Experiment gives Si3N4 (Fd-3m) at ambient pressure a band gap of 4.85 eV (powder, soft X-ray emission and absorption). We ran DFT (LDA) on willemite-II Si3N4 (space group I-43d) (at 8 GPa) and found that its calculated smallest direct gap is 4.208 eV.
When WMoCuAl5 (space group P4/mmm) is calculated with EAM (force field) (remark: without LO-TO splitting), the top optical phonon is 289 cm⁻¹.